{"compound": "cobalt triphosphide skutterudite", "system": "+1.5% biaxial (111) strain at constant perpendicular cell length", "method": "GGA-PBE", "mean NN distance [Å]": 2.240, "shortest center-to-vertex distance in the Co coordination polyhedron [Å]": 2.235, "maximum distance from Co to its first-shell neighbors [Å]": 2.252}
{"compound": "Ge₅Si₇", "space_group": "P3m1, No. 156", "system": "uniaxial [11̄00] strain of +2%", "method": "GGA-PBEsol", "energy relative to the unstrained structure [meV per atom]": 3.793, "tension-positive uniaxial stress [GPa]": 2.797}
{"compound": "Pt₇Si₄", "space_group": "Imm2, No. 44", "system": "biaxially strained by -0.5% in the (100) plane", "method": "GGA-PBEsol", "maximum distance from Pt to its first-shell neighbors [Å]": 2.951, "strain perpendicular to the (100) plane [%]": 0.768}
{"compound": "ScSn₂NbO₆", "space_group": "P4/mmm, No. 123", "method": "GGA-PBE", "remark": "doubtful: it includes the strain energy of another functional's geometry", "E_f [eV/atom]": -2.15}
{"compound": "CaCdPt₅Zn₅", "space_group": "P3m1, No. 156", "system": "lattice fixed to that of CaCdNi₅Zn₅", "method": "r²SCAN", "near-Fermi-level density of states (DOS, window half-width ≈ 0.4 eV) [states/eV per atom]": 0.356}
{"compound": "Cu₂Co₃Ni₃", "space_group": "P4mm, No. 99", "method": "GGA-PBEsol", "cell volume per atom [Å³/atom]": 10.6}
{"compound": "cristobalite-type boron arsenate", "system": "+3% biaxial (001) strain at constant perpendicular cell length", "method": "GGA-PBEsol", "mean NN distance [Å]": 1.520, "shortest center-to-vertex distance in the B coordination polyhedron [Å]": 1.479, "maximum distance from B to its first-shell neighbors [Å]": 1.479}
{"compound": "In4Ga4P5As3", "space_group": "Cm", "method": "PET-OMat-S (machine-learned potential)", "E_f [eV/atom]": -0.28}
{"compound": "chromium trifluoride (CrF₃)", "space_group": "R3̄c, No. 167", "method": "GGA-PBE", "theoretical minimum direct energy gap [eV]": 1.826}
{"compound": "CuPt-ordered Ga₂PAs", "space_group": "R3m, No. 160", "system": "lattice fixed to that of Al₂PAs", "method": "MACE-MPA-0 (machine-learned potential)", "G_Hill [GPa]": 40.55, "Young's modulus (Voigt–Reuss–Hill average) [GPa]": 103.8, "elastic stiffness coefficient c11 [GPa]": 139.8, "elastic stiffness coefficient c12 [GPa]": 52.42, "elastic stiffness coefficient c13 [GPa]": 45.04, "elastic stiffness coefficient c33 [GPa]": 145.1}
{"compound": "NaBeSb", "space_group": "P6₃/mmc, No. 194", "method": "r²SCAN", "remark": "without LO-TO splitting", "highest-frequency Γ mode without LO–TO splitting [cm-1]": 532}
{"compound": "MnCuZnAl", "space_group": "P4mm, No. 99", "system": "external pressure of 8 GPa", "method": "GGA-PBE", "cell volume per atom [Å³/atom]": 12.4}
{"compound": "Bi₂Sb₂S₃Te₃", "space_group": "Cm, No. 8", "system": "biaxially strained by +2% in the (010) plane", "method": "MACE-MPA-0+D3(BJ) (machine-learned potential)", "energy relative to the unstrained structure [meV per atom]": 3.671, "mean biaxial stress (tension positive) [GPa]": 0.962}
{"compound": "Hf2Ti2VSi3", "space_group": "Pm", "system": "-0.75% biaxial strain in the (010) plane", "method": "GGA-PBE", "unit cell dimension a [Å]": 5.171, "length of lattice vector b [Å]": 3.734, "length of lattice vector c [Å]": 6.811, "calculated density [g/cm³]": 7.427, "mean NN distance [Å]": 2.546, "shortest center-to-vertex distance in the Hf coordination polyhedron [Å]": 2.657}
{"compound": "KMgYN₂", "space_group": "P4̄m2, No. 115", "system": "external pressure of 2 GPa", "method": "DFT-LDA", "cell volume per atom [Å³/atom]": 19.6}
{"compound": "InNa3O2", "space_group": "Pmmm", "method": "SevenNet-l3i5 (machine-learned potential)", "bulk modulus [GPa]": 31}
{"compound": "Pb₂AlNbO₆", "space_group": "Pmm2, No. 25", "method": "DFT-LDA", "calculated density [g/cm³]": 8.816, "mean NN distance [Å]": 2.024, "unit cell dimension a [Å]": 3.899, "length of lattice vector b [Å]": 7.734, "length of lattice vector c [Å]": 3.937, "average nearest-neighbor distance at the 6-coordinate Al site [Å]": 1.941}
{"compound": "Pd₄SiGe₃", "space_group": "Pm, No. 6", "method": "GGA-PBE", "cell volume per atom [Å³/atom]": 16.2}
{"compound": "2H-tungsten diselenide", "system": "biaxially strained by -3% in the (0001) plane", "method": "PBE+D3(BJ)", "remark": "without LO-TO splitting", "highest-frequency Γ mode without LO–TO splitting [cm-1]": 312, "lab value": "unstrained WSe2 (P63/mmc): highest zone-centre phonon 310 cm⁻¹ (resonant Raman scattering)"}
{"compound": "Sr2PtSO6", "space_group": "C2/m", "method": "GGA-PBEsol", "remark": "doubtful", "directionally averaged hole effective mass (harmonic mean) [m0]": 2.898}
{"compound": "Y₂OTe₂", "space_group": "P6̄m2, No. 187", "method": "GGA-PBE", "θ_D from the mean sound velocity [K]": 218.8}
{"compound": "InAgSn₂O₆", "space_group": "I4̄2m, No. 121", "method": "GGA-PBE", "E_f [eV/atom]": -1.18}
{"compound": "InGaS₂", "system": "two-dimensional crystal, uniaxial ΔL/L_0 = +3% along the in-plane direction orthogonal to a shortest lattice vector", "method": "GGA-PBE", "remark": "doubtful", "conduction band minimum below the vacuum level [eV]": 4.33}
{"compound": "BN", "system": "sheet, +2.25% biaxial strain in its plane", "method": "MS2", "minimum optical phonon frequency ω_min at the Γ point (imaginary modes negative) [cm-1]": 817.2}
{"compound": "Na2TaNbO6", "space_group": "P4/mmm", "method": "HSE", "theoretical minimum direct energy gap [eV]": 3.405}
{"compound": "MnFeGa2F10", "space_group": "C2/m", "system": "+3% biaxial strain in the (001) plane, other dimensions held", "method": "GGA-PBE", "mean NN distance [Å]": 1.936, "shortest center-to-vertex distance in the Fe coordination polyhedron [Å]": 1.940, "maximum distance from Fe to its first-shell neighbors [Å]": 1.940}
{"compound": "Ga2AlN3", "space_group": "P63mc", "system": "+1.12% shear strain between [0001] and [11-20]", "method": "PBE0@PBE", "theoretical minimum direct energy gap [eV]": 4.502, "lab value": "Ga2AlN3 (alloy, P63mc): band gap 4.09 eV (film, photoluminescence peak)"}
{"compound": "MgCd₂S₂Se", "space_group": "P3m1, No. 156", "system": "lattice fixed to that of MgZn₂S₂Se", "method": "GGA-PBEsol", "mean NN distance [Å]": 2.379, "average nearest-neighbor distance at the 4-coordinate Cd site [Å]": 2.436}
{"compound": "As2AlB3N6", "space_group": "P3m1", "method": "GFN1-xTB (tight binding)", "near-Fermi-level density of states (DOS, window half-width ≈ 0.4 eV) [states/eV per atom]": 0.217}
{"compound": "InGaAs₂", "space_group": "Cm, No. 8", "method": "GGA-PBE", "bulk modulus [GPa]": 54}
{"compound": "Mg₂SnGeO₆", "space_group": "R3, No. 146", "system": "+2.25% [0001]/[112̄0] shear strain", "method": "SevenNet-0 (machine-learned potential)", "energy relative to the unstrained structure [meV per atom]": 1.029, "shearing stress [GPa]": 1.341}
{"compound": "Ge₂PbC₃", "space_group": "P3m1, No. 156", "system": "uniaxial [0001] strain of -2.25%", "method": "r²SCAN", "near-Fermi-level density of states (DOS, window half-width ≈ 0.2 eV) [states/eV per atom]": 0.091, "energy relative to the unstrained structure [meV per atom]": 6.097, "tension-positive uniaxial stress [GPa]": -6.378}